orthorhombic NiCuZnAl (Cmm2, No. 35) | HSE06 | electronic density of states near the Fermi level (within about 0.4 eV) 0.263 states/eV per atom
pyrochlore Lu2V2O7 (Fd-3m), at 3 GPa | r²SCAN-L | electronic density of states near the Fermi level (within about 0.4 eV) 0.288 states/eV per atom | spin polarisation of the electronic states near the Fermi level 99.19 % | max. atomic spin moment ms 0.984 Bohr magnetons [lab value: Lu2V2O7 (Fd-3m) at ambient pressure: ordered moment 0.97 μB (powder, for V, 5 K, SQUID saturation moment per V)]
monoclinic Sc5Nb2O12 (C2/m, No. 12), (100) plane strained biaxially by -1.5%, remaining dimensions unchanged | PBEsol | electronic density of states near the Fermi level (within about 0.4 eV) 0.056 states/eV per atom | E(ε) − E(0) 6.460 meV/atom | mean in-plane stress σ∥ (positive = tensile) -6.339 GPa
Y4Hf3ZrPb4 (C2/m), on the lattice of Y4Hf3ZrSb4 | optB88-vdW | electronic density of states near the Fermi level (within about 0.4 eV) 1.087 states/eV per atom
V9Ti2Re (Cmmm) | PBEsol | electronic density of states near the Fermi level (within about 0.4 eV) 1.459 states/eV per atom
monoclinic Hf3FeCo2Pt6 (C2/m, No. 12) | optB88-vdW | electronic density of states near the Fermi level (within about 0.4 eV) 0.621 states/eV per atom | spin polarisation of the electronic states near the Fermi level -69.79 % | max. atomic spin moment ms 2.259 Bohr magnetons
orthorhombic LaAgHgGa2 (F222, No. 22) | PBEsol | electronic density of states near the Fermi level (within about 0.4 eV) 0.406 states/eV per atom | maximum zone-centre vibrational frequency of the computational cell 241.9 cm-1
monoclinic SnPbC3Si3 (Pm, No. 6) | r²SCAN | electronic density of states near the Fermi level (within about 0.4 eV) 0.305 states/eV per atom | arithmetic mean of the Voigt and Reuss shear moduli 34.83 GPa | E_VRH 88.59 GPa | maximum zone-centre vibrational frequency of the computational cell 859.2 cm-1 | polycrystalline Poisson's ratio ν (Hill average) 0.272 | longitudinal acoustic velocity (polycrystalline average) 4.399 km/s
rhombohedral Y6BiO12 (R-3, No. 148), uniaxial [0001] strain of -2.4%, laterally clamped | PBEsol | electronic density of states near the Fermi level (within about 0.4 eV) 0.555 states/eV per atom | E(ε) − E(0) 6.539 meV/atom | axial stress under uniaxial loading (tensile positive) -6.527 GPa
tetragonal Sc3Os2Au (P4/mmm, No. 123) | vdW-DF2 | electronic density of states near the Fermi level (within about 0.4 eV) 0.440 states/eV per atom
hexagonal Nb2PtAl3 (P6_3/mmc, No. 194) | HSE06 | electronic density of states near the Fermi level (within about 0.4 eV) 0.303 states/eV per atom | arithmetic mean of the Voigt and Reuss shear moduli 112.8 GPa | E_VRH 280.4 GPa | c11 320.8 GPa | c12 88.61 GPa | c13 117.3 GPa
tetragonal ZrTiNbN3 (I4mm, No. 107) | mBEEF | electronic density of states near the Fermi level (within about 0.4 eV) 0.425 states/eV per atom
monoclinic Ga2BNAs2 (Cm, No. 8) | HSE06 | electronic density of states near the Fermi level (within about 0.4 eV) 0.055 states/eV per atom
WAlS3O (P-1) | HSE06 (remark: doubtful: a missing or small moment may come from starting with too little spin, or none) | electronic density of states near the Fermi level (within about 0.4 eV) 0.248 states/eV per atom
Ga6N2P3As (P3m1), +3% biaxial strain in the (0001) plane, other dimensions held | r²SCAN | electronic density of states near the Fermi level (within about 0.4 eV) 0.049 states/eV per atom | E(ε) − E(0) 21.59 meV/atom | mean in-plane stress σ∥ (positive = tensile) 6.139 GPa
tetragonal Ba2As (I4/mmm, No. 139) | HSE06 | electronic density of states near the Fermi level (within about 0.4 eV) 0.439 states/eV per atom
InSb (Cmcm), +3.6% biaxial strain in the (010) plane, other dimensions held | r²SCAN | electronic density of states near the Fermi level (within about 0.4 eV) 0.413 states/eV per atom | E(ε) − E(0) 18.70 meV/atom | mean in-plane stress σ∥ (positive = tensile) 2.533 GPa
trigonal Al8N5P3 (P3m1, No. 156) | BEEF-vdW | electronic density of states near the Fermi level (within about 0.4 eV) 0.041 states/eV per atom
BaLaZn2Si2 (C2/m) | PBEsol | electronic density of states near the Fermi level (within about 0.4 eV) 0.537 states/eV per atom
orthorhombic Y2O (Fddd, No. 70) | MS-PBEl | electronic density of states near the Fermi level (within about 0.4 eV) 0.632 states/eV per atom
triclinic Au2In5Sn3 (P1, No. 1) | r²SCAN+SOC (remark: doubtful) | electronic density of states near the Fermi level (within about 0.4 eV) 0.379 states/eV per atom
NiTaO4 (I-4m2) | vdW-DF-cx | electronic density of states near the Fermi level (within about 0.4 eV) 0.296 states/eV per atom
orthorhombic La2In3GaAl4 (Amm2, No. 38) | r²SCAN | electronic density of states near the Fermi level (within about 0.4 eV) 0.456 states/eV per atom | maximum zone-centre vibrational frequency of the computational cell 282.2 cm-1 | enthalpy of mixing ΔH_mix from the I4/mmm end members LaGa2Al2 and LaIn2Al2 -0.937 meV/atom
tetragonal Pt4Pd6LiNi (I4/mmm, No. 139) | r²SCAN | electronic density of states near the Fermi level (within about 0.4 eV) 1.067 states/eV per atom | spin polarisation of the electronic states near the Fermi level -27.46 % | max. atomic spin moment ms 1.135 Bohr magnetons